Computed values

Calculations on BaSc3O5 (Cmcm) with DFT (r2SCAN) yield a theoretical density of 5.00 g/cm3, a signed distance to the hull of all other phases (positive above) of 98 meV/atom, an energy of cohesion of 6.59 eV/atom and a N(E_F) of 0.29 per eV per atom.
Calculations on N on O's site in Sm2Zr2O5SeS (P4/nmm) with a hydrogen-like model (on r2SCAN's band mass) (remark: a hydrogen-like estimate; 4f levels left out) yield a trap depth of the deepest defect level, relative to the nearest band edge of 0.04 eV and an E_A − E_V of the dopant of 0.04 eV.
Calculations on the (021) facet of alpha-PbO2 (Pbcn, #60) with r2SCAN+rVV10 yield a surface energy σ of 1.25 J/m^2.
With DFT (r2SCAN), we obtain for the (110) facet of TaReC (P4/nmm, #129) a surface energy σ of 2.28 J/m^2.
Calculations on DyGaO3 (Fddd, #70) with hybrid DFT (HSE06) (remark: 4f levels left out) yield a computed smallest direct gap of 4.79 eV.
Calculations on the (101) facet of HfMo7N12 (Cm, #8) with DFT-PBEsol yield a surface energy σ of 2.01 J/m^2.
Calculations on Ir4Sb5Te3 (R3) with DFT (r2SCAN) yield a computed E_gap of 0.00 eV.
With DFT (r2SCAN), we obtain for SiSe (Pnma, #62) (no spin) a ΔE_f of 0.04 eV/atom.
With DFT (r2SCAN), we obtain for the (111) facet of η-Mo6Ni6C (no spin) a surface energy σ of 2.92 J/m^2.
With r2SCAN+U, we obtain for Sr2MgWO6 (I4/m) (ion: Fe3+, site: Mg) an energy of Fe³⁺'s emission from r2SCAN+U of 1.13 eV.
Calculations on SrZnPF (P4/nmm, #129) with DFT (r2SCAN) yield an atomic volume of 18.1 Å³/atom. Experimentally, it has a volume of 18.31 Å³/atom (diffraction).
Calculations on Ti7Ta2Pd11 (P4mm, #99) (no spin) with DFT (r2SCAN) yield a ΔE_f of -0.53 eV/atom.
Calculations on the (0001) facet of HfSi2N4 (P-3m1, #164) with HSE06, as a correction to r2SCAN+rVV10 yield an ionisation energy (IE) of the most stable crystal face calculated with HSE06 of 7.07 eV and an EA (HSE06) of 4.97 eV.
With DFT (r2SCAN), we obtain for Zn3Sn5Ge2P6 (I-43m) a shear modulus μ of 41 GPa and an E-modulus of 103 GPa.
Calculations on Cs7CuPt4Br8Cl16 (Cm, #8) with HSEsol yield a computed E_gap of 1.94 eV.
Calculations on the (10-14) surface of Cr2GeC (R-3m) with DFT (r2SCAN) yield a work function φ of 4.42 eV.
With r2SCAN+rVV10, we obtain for Ag2Al2TeSe3 (C2, #5) a magnetic moment per atom of 0.00 Bohr magnetons per atom.
With DFT (r2SCAN), we obtain for the (11-1) facet of Ag4FeIr3(SO4)8 (C2/m, #12) a surface energy σ of 0.55 J/m^2.
Calculations on Ba3CaLaFe5O13 (P4/mmm, #123) with r2SCAN+U yield a largest atomic magnetic moment of 3.87 μ_B, a μ_0M of 0.00 T and a magnetic energy difference ΔE = E_other − E_FM (lowest-energy other order) of -252 meV per magnetic atom.
With DFT (r2SCAN), we obtain for Sc6Ti7N12 (R-3) a theoretical density of 4.81 g/cm3, a signed distance to the hull of all other phases (positive above) of 32 meV/atom, an energy of cohesion of 6.56 eV/atom and a N(E_F) of 0.35 per eV per atom.
Calculations on Mn3Co2 (R-3m, #166) with OFR2 yield a magnetic moment per atom of 0.00 Bohr magnetons per atom.
Calculations on the (001) surface of HfHg (P4/nmm) (slab: large) with DFT (r2SCAN) yield an adsorption energy E_ads of O at the r2SCAN level of 0.49 eV.
With DD-r2SCANH with spin-orbit coupling, we obtain for MgThGe3O9 (R-3, #148) a DD-r²SCANH E_g(min. direct) − E_g(fundamental) of 0.23 eV.
With DFT (r2SCAN), we obtain for the (0001) facet of Zr16N17 (R-3m, #166) (remark: on (0001), O nearest to Zr, H to N) a dissociation barrier of adsorbed H2O (r2SCAN) of 0.43 eV, a H2O dissociation barrier starting from the gas-phase molecule at the r2SCAN level of 0.04 eV and a r2SCAN TS energy for H2O dissociation relative to the gas-phase molecule and clean surface of 0.04 eV.
Calculations on PtGe2Si3As2 (P-1) with DFT (r2SCAN) yield an ε_∞ (r2SCAN) of 21.61.
With hybrid DFT (HSE06), we obtain for Zr2SnO5 (Pca2_1, #29) a computed E_gap of 3.07 eV.
With r2SCAN+U+rVV10, we obtain for Ni(NO3)2 (Pa-3, #205) (remark: the magnetic order is undecided) a largest atomic magnetic moment of 1.72 μ_B, a μ_0M of 0.23 T and a magnetic energy difference ΔE = E_other − E_FM (lowest-energy other order) of 1 meV per magnetic atom.
With hybrid DFT (HSE06), we obtain for LaAc4Mg2AlSi2N10 (P2_1/m, #11) a computed smallest direct gap of 2.12 eV and a bandgap calculated with spin–orbit coupling (SOC) of 1.82 eV.
Calculations on TiNbN2 (P4/nmm, #129) with DFT (r2SCAN) yield a ΔE_f of -1.52 eV/atom.
With r2SCAN+rVV10, we obtain for the (10-11) surface of TlInTeO6 (P321) (remark: may be polar) a surface energy σ of 1.31 J/m^2.
Calculations on Tl2BaCdBr2F4 (P4/nmm, #129) with hybrid DFT (HSE06) yield a computed E_gap of 3.49 eV.
Calculations on CdRh2Se4 (Fd-3m, #227) with r2SCAN+rVV10 yield an atomic volume of 21.6 Å³/atom.